{"formula": "gallium scandium nitride (GaScN2)", "sg": "P-6m2", "xc": "DFT-PBEsol", "unit-cell edge length a [Å]": 3.538, "lattice parameter c [Å]": 4.479, "density ρ [g cm⁻³]": 4.879, "mean nearest-neighbour distance [Å]": 2.043, "shortest distance between gallium and a neighbouring atom [Å]": 2.043}
{"formula": "lanthanum nickel hafnium oxide (La3Ni5HfO14)", "sg": "P321", "xc": "PBE+U", "unit-cell edge length a [Å]": 8.306, "lattice parameter c [Å]": 5.165}
{"formula": "GeSSe", "case": "sheet", "xc": "DFT-PBE", "unit-cell edge length a [Å]": 3.540, "mean nearest-neighbour distance [Å]": 2.495, "vertical distance between the top and bottom atoms [Å]": 2.908, "minimum first-shell coordination distance d_min of Se [Å]": 2.553, "first-shell Se bond distance (max.) [Å]": 2.553}
{"formula": "Pt2Pd2GeSi3", "sg": "Pm", "case": "(001) plane strained biaxially by -0.8%", "xc": "DFT-PBEsol", "unit-cell edge length a [Å]": 5.555, "lattice parameter b [Å]": 3.549, "lattice parameter c [Å]": 6.065, "density ρ [g cm⁻³]": 10.55, "mean nearest-neighbour distance [Å]": 2.428, "minimum first-shell coordination distance d_min of Ge [Å]": 2.473}
{"formula": "CuAl2-type CrSb2", "case": "non-spin-polarized", "xc": "DFT-PBEsol", "unit-cell edge length a [Å]": 6.377, "lattice parameter c [Å]": 5.521, "density ρ [g cm⁻³]": 8.743, "mean nearest-neighbour distance [Å]": 2.762, "observed": "CrSb2 (loellingite, Pnnm): density 7.24 g/cm³"}
{"formula": "cadmium zinc oxide (CdZn3O4)", "sg": "Cm", "case": "(001) plane strained biaxially by +1.5%", "xc": "DFT-PBE", "unit-cell edge length a [Å]": 11.05, "lattice parameter b [Å]": 6.852, "lattice parameter c [Å]": 7.967, "density ρ [g cm⁻³]": 5.670, "mean nearest-neighbour distance [Å]": 2.037, "minimum first-shell coordination distance d_min of Zn [Å]": 1.991}
{"formula": "MnVBiSb", "sg": "P3m1", "case": "at 2 GPa", "xc": "DFT-PBEsol", "unit-cell edge length a [Å]": 3.962, "lattice parameter c [Å]": 5.837, "density ρ [g cm⁻³]": 9.136, "mean nearest-neighbour distance [Å]": 2.687, "Bi-site bond length averaged over the 6 nearest neighbours [Å]": 2.746}
{"formula": "CuAu-type InGaP2", "xc": "DFT-PBE", "unit-cell edge length a [Å]": 4.041, "lattice parameter c [Å]": 5.766, "density ρ [g cm⁻³]": 4.347, "mean nearest-neighbour distance [Å]": 2.449}
{"formula": "Ga5AsSb4", "sg": "I-4m2", "xc": "DFT-PBE", "unit-cell edge length a [Å]": 4.340, "lattice parameter c [Å]": 30.50, "density ρ [g cm⁻³]": 5.265, "mean nearest-neighbour distance [Å]": 2.641, "minimum first-shell coordination distance d_min of Ga [Å]": 2.563, "first-shell Ga bond distance (max.) [Å]": 2.677}
{"formula": "tungsten molybdenum tantalum sulfide (WMoTa2S8)", "sg": "P3m1", "case": "(0001) plane strained biaxially by -1%", "xc": "PBE+D3(BJ)", "unit-cell edge length a [Å]": 3.195, "lattice parameter c [Å]": 24.11, "density ρ [g cm⁻³]": 6.997, "mean nearest-neighbour distance [Å]": 2.427, "minimum first-shell coordination distance d_min of S [Å]": 2.408, "first-shell S bond distance (max.) [Å]": 2.445}
{"formula": "layered Cs3Sb2I9", "case": "(0001) plane strained biaxially by +2.4%", "xc": "DFT-PBE", "unit-cell edge length a [Å]": 8.872, "lattice parameter c [Å]": 10.46, "density ρ [g cm⁻³]": 4.157, "mean nearest-neighbour distance [Å]": 3.276, "minimum first-shell coordination distance d_min of I [Å]": 2.917, "first-shell I bond distance (max.) [Å]": 3.202, "observed": "unstrained Cs3Sb2I9 (P-3m1): a = 8.435, c = 10.39 Å (diffraction)"}
{"formula": "T′-Pr2CuO4", "sg": "I4/mmm", "case": "at 2.5 GPa", "xc": "DFT-PBE", "unit-cell edge length a [Å]": 3.952, "lattice parameter c [Å]": 11.82, "density ρ [g cm⁻³]": 7.362, "mean nearest-neighbour distance [Å]": 2.179, "minimum first-shell coordination distance d_min of Pr [Å]": 2.331, "first-shell Pr bond distance (max.) [Å]": 2.619, "observed": "Pr2CuO4 (I4/mmm) at ambient pressure: a = 3.96, c = 12.236 Å (298 K, X-ray powder diffraction)"}
{"formula": "lithium cobalt oxide (Li14Co2O9)", "sg": "P-3", "xc": "PBE+U", "unit-cell edge length a [Å]": 5.779, "lattice parameter c [Å]": 8.025}
{"formula": "tetragonal PbTiO3", "sg": "P4mm", "xc": "DFT-PBEsol", "unit-cell edge length a [Å]": 3.876, "density ρ [g cm⁻³]": 7.999, "mean nearest-neighbour distance [Å]": 1.999, "shortest distance between lead and a neighbouring atom [Å]": 2.509, "observed": "a = 3.895, c = 4.171 Å (90 K, diffraction), density 7.95 g/cm³ (tetragonal, single crystal, 293 K)"}
{"formula": "erbium manganese phosphide (Er2Mn7P4)", "sg": "Pmn21", "xc": "DFT-PBE", "unit-cell edge length a [Å]": 3.638, "lattice parameter b [Å]": 9.404, "lattice parameter c [Å]": 10.49}
{"formula": "Mo-Ag compound MoAg", "sg": "Cmmm", "xc": "DFT-r2SCAN", "unit-cell edge length a [Å]": 3.377, "lattice parameter b [Å]": 4.069, "lattice parameter c [Å]": 4.712, "density ρ [g cm⁻³]": 10.45, "mean nearest-neighbour distance [Å]": 2.644, "minimum first-shell coordination distance d_min of Mo [Å]": 2.644}
{"formula": "Ti-Mo-Co compound TiMoCo4", "sg": "F-43m", "xc": "DFT-PBEsol", "unit-cell edge length a [Å]": 6.550, "density ρ [g cm⁻³]": 8.973, "mean nearest-neighbour distance [Å]": 2.443, "minimum first-shell coordination distance d_min of Co [Å]": 2.307, "first-shell Co bond distance (max.) [Å]": 2.324}
{"formula": "nickel platinum silicide (Ni3PtSi4)", "sg": "Pm", "xc": "DFT-PBE", "unit-cell edge length a [Å]": 5.257, "lattice parameter b [Å]": 3.444, "lattice parameter c [Å]": 5.756, "density ρ [g cm⁻³]": 7.705, "mean nearest-neighbour distance [Å]": 2.321, "conventional unit cell angle β [degrees]": 90.23}
{"formula": "rubidium sodium iron oxide (Rb2Na3FeO4)", "sg": "Ibam", "xc": "PBE+U", "unit-cell edge length a [Å]": 5.607, "lattice parameter b [Å]": 10.99, "lattice parameter c [Å]": 12.19}
{"formula": "Fe-Ga compound FeGa3", "sg": "P42/mnm", "case": "(001) plane strained biaxially by -1.2%", "xc": "DFT-r2SCAN", "unit-cell edge length a [Å]": 6.112, "lattice parameter c [Å]": 6.566, "density ρ [g cm⁻³]": 7.177, "mean nearest-neighbour distance [Å]": 2.337, "minimum first-shell coordination distance d_min of Fe [Å]": 2.306, "first-shell Fe bond distance (max.) [Å]": 2.712, "observed": "unstrained FeGa3 (P42/mnm): a = 6.253, c = 6.546 Å (1.5 K, neutron powder diffraction)"}
{"formula": "manganese telluride (MnTe)", "sg": "P63/mmc", "case": "(11-20) plane strained biaxially by +0.5%", "xc": "DFT-PBEsol", "unit-cell edge length a [Å]": 4.000, "density ρ [g cm⁻³]": 7.006, "mean nearest-neighbour distance [Å]": 2.785, "minimum first-shell coordination distance d_min of Te [Å]": 2.785, "first-shell Te bond distance (max.) [Å]": 2.792, "perpendicular strain ε_⊥ along the (11-20) normal [%]": -0.332, "observed": "unstrained MnTe (P63/mmc): a = 4.155, c = 6.711 Å (diffraction); unstrained MnTe (α, NiAs type, P63/mmc): density 6.08 g/cm³ (293 K, X-ray unit cell volume)"}
{"formula": "W5Ge4Si6", "sg": "Cm", "case": "-2% biaxial strain in the (001) plane", "xc": "DFT-PBEsol", "unit-cell edge length a [Å]": 12.32, "lattice parameter b [Å]": 3.181, "lattice parameter c [Å]": 10.35, "density ρ [g cm⁻³]": 11.28, "mean nearest-neighbour distance [Å]": 2.580, "minimum first-shell coordination distance d_min of Ge [Å]": 2.571}
{"formula": "CuHgSBr", "sg": "Pmma", "case": "(100) plane strained biaxially by +2%", "xc": "DFT-PBE", "unit-cell edge length a [Å]": 9.858, "lattice parameter b [Å]": 4.216, "lattice parameter c [Å]": 9.828, "density ρ [g cm⁻³]": 6.116, "mean nearest-neighbour distance [Å]": 2.424, "minimum first-shell coordination distance d_min of Cu [Å]": 2.301, "observed": "CuHgSBr (Pmma): a = 10.009, b = 4.138, c = 9.184 Å (diffraction, on the paper's own axes); unstrained CuHgSBr (orthorhombic): density 6.57 g/cm³ (298 K)"}
{"formula": "Ni-Cu-Sn compound Ni3Cu3Sn2", "sg": "Pmm2", "case": "ε_[001] = +1.2%, uniaxial", "xc": "DFT-PBE", "unit-cell edge length a [Å]": 4.336, "lattice parameter b [Å]": 5.397, "lattice parameter c [Å]": 4.698, "density ρ [g cm⁻³]": 9.126, "mean nearest-neighbour distance [Å]": 2.616, "minimum first-shell coordination distance d_min of Ni [Å]": 2.577}
{"formula": "orthorhombic NiGe", "case": "(001) plane strained biaxially by +1.5%", "xc": "DFT-PBE", "unit-cell edge length a [Å]": 5.480, "lattice parameter b [Å]": 3.536, "lattice parameter c [Å]": 5.748, "density ρ [g cm⁻³]": 7.832, "mean nearest-neighbour distance [Å]": 2.365, "minimum first-shell coordination distance d_min of Ni [Å]": 2.365, "observed": "NiGe (Pnma): a = 5.4, b = 3.45, c = 5.85 Å (powder, X-ray diffraction, on the paper's own axes)"}
{"formula": "sodium tantalum niobium oxide (Na2TaNbO6)", "sg": "R-3", "case": "ε_[0001] = -3%, uniaxial", "xc": "DFT-PBE", "unit-cell edge length a [Å]": 5.592, "lattice parameter c [Å]": 13.31, "density ρ [g cm⁻³]": 5.747, "mean nearest-neighbour distance [Å]": 2.080, "minimum first-shell coordination distance d_min of Ta [Å]": 1.991, "first-shell Ta bond distance (max.) [Å]": 1.991}
{"formula": "CuIn2Al3O8", "sg": "Cm", "case": "-0.8% biaxial strain in the (001) plane", "xc": "DFT-PBE", "unit-cell edge length a [Å]": 16.97, "lattice parameter b [Å]": 3.244, "lattice parameter c [Å]": 5.792, "density ρ [g cm⁻³]": 5.255, "mean nearest-neighbour distance [Å]": 1.898, "minimum first-shell coordination distance d_min of In [Å]": 2.137}
{"formula": "strontium zirconium titanium oxide (Sr2ZrTiO6)", "sg": "P4/mmm", "xc": "DFT-r2SCAN", "unit-cell edge length a [Å]": 4.052, "lattice parameter c [Å]": 8.036, "density ρ [g cm⁻³]": 5.164, "mean nearest-neighbour distance [Å]": 2.143}
{"formula": "gupeiite (Fe3Si)", "xc": "DFT-PBE", "unit-cell edge length a [Å]": 5.602, "density ρ [g cm⁻³]": 7.392, "mean nearest-neighbour distance [Å]": 2.426, "observed": "a = 5.64 Å, density 7.25 g/cm³ (D0_3, from lattice parameters)"}
{"formula": "GeSb2SeTe3", "sg": "R3m", "case": "ε_[0001] = -2.4%, uniaxial", "xc": "DFT-PBEsol", "unit-cell edge length a [Å]": 4.215, "lattice parameter c [Å]": 37.50, "density ρ [g cm⁻³]": 6.718, "mean nearest-neighbour distance [Å]": 2.919, "minimum first-shell coordination distance d_min of Sb [Å]": 2.846, "first-shell Sb bond distance (max.) [Å]": 3.098}
{"formula": "titanium ruthenium oxide (TiRu3O8)", "sg": "C2/m", "case": "ε_[001] = -3%, uniaxial", "xc": "DFT-r2SCAN", "unit-cell edge length a [Å]": 9.239, "lattice parameter b [Å]": 6.136, "lattice parameter c [Å]": 4.412, "density ρ [g cm⁻³]": 6.361, "mean nearest-neighbour distance [Å]": 1.936, "minimum first-shell coordination distance d_min of O [Å]": 1.933}
{"formula": "CrTiCN", "sg": "R3m", "case": "(0001) plane strained biaxially by -1%", "xc": "DFT-PBEsol", "remark": "not the ground state", "unit-cell edge length a [Å]": 2.930, "lattice parameter c [Å]": 14.26, "density ρ [g cm⁻³]": 5.915, "mean nearest-neighbour distance [Å]": 2.037, "minimum first-shell coordination distance d_min of N [Å]": 2.078, "first-shell N bond distance (max.) [Å]": 2.093}